Calculations on Cr7C3 (space group Pnma) with r2SCAN+D4 yield a Cr spin moment of 1.15 Bohr magnetons.
When SnS (Pnma) is measured, a = 4.329 Å (orthorhombic, a, setting, XRD, on the paper's own axes). With PBE+D3, we obtain for α-SnS an a-axis lattice constant of 11.148 Å, a unit-cell edge length b of 3.999 Å and a unit cell dimension c of 4.264 Å.